First-principles data

K2SrSnTe4 (I-42m, No. 121) by PET-MAD-S 1.6 (machine-learned potential) => bulk elastic modulus 17 GPa
rhombohedral Bi2Te3 (R-3m), -1.5% uniaxial strain along [11-20] by SevenNet-l3i5+D3(BJ) (machine-learned potential) => energy difference ΔE with respect to the unstrained lattice 0.782 meV per atom, uniaxial stress (tension positive) -0.502 GPa
AgGeSiAs3 (P1, No. 1) by r2SCAN => electronic DOS in a window of about ±0.4 eV centered on the Fermi energy 0.142 states/eV per atom, highest zone-center phonon frequency of the computed cell 392.7 cm-1
Cs2LiAlCl6 (Fm-3m) by PBEsol => bulk elastic modulus 25 GPa
LaPd2Ga (P63/mmc, No. 194) by r2SCAN => electronic DOS in a window of about ±0.2 eV centered on the Fermi energy 0.502 states/eV per atom
Ni2AuAg (Fm-3m, No. 225) by PBEsol => elastic stiffness constant C12 172.3 GPa, elastic stiffness constant C44 110.0 GPa, largest single-site spin moment (m_max) 0.206 μB, Poisson's ratio from the Hill-averaged bulk and shear moduli 0.387
niobium monosulfide (Pm-3m, No. 221) by LDA => volume 17.8 A^3/atom [lab value: NbS (P-6m2): volume 15.55 Å³/atom (diffraction)]
chalcopyrite AuInS2, at the lattice parameters of AgInS2 by HSEsol+SOC (remark: doubtful: the gap is so narrow that the bands may be crossed or inverted) => computed minimum vertical band gap 0.116 eV
Ag2IrCuAl2 (F222), on the lattice of Ru2IrCuAl2 by HSE06 => computed bandgap 0.00 eV
Nb2Cr3Mo (R-3m, No. 166), -1% (0001) biaxial strain by r2SCAN => lattice strain Δd/d_0 of the (0001) planes 1.157 %
Rh2Cu3 (R-3m) by MACE-MPA-0 (machine-learned potential) => lowest optical phonon frequency at Γ (imaginary shown as negative) 85.08 cm-1
Mo2WAl9 (Fmmm, No. 69) by WC => formation energy per atom -0.21 eV per atom
HfZrPd2 (Pmmm), on the lattice of HfZrAu2 by PBEsol => λ_e-ph 0.845, electron mean free path (EMFP) at 300 K 3.099 nm
strontium zinc oxide (R-3m, No. 166), -2.4% (0001) biaxial strain by PBEsol+D3(BJ) => energy difference ΔE with respect to the unstrained lattice 6.569 meV per atom, mean in-plane normal stress in the tension-positive convention -2.409 GPa
NbFe5 (F-43m), at 6 GPa by PBEsol+SOC => net spin moment 1.57 μB per atom
Zn7S3Te4 (Imm2) by AM05 (remark: doubtful: it includes the strain energy of another functional's geometry) => formation energy per atom -0.50 eV per atom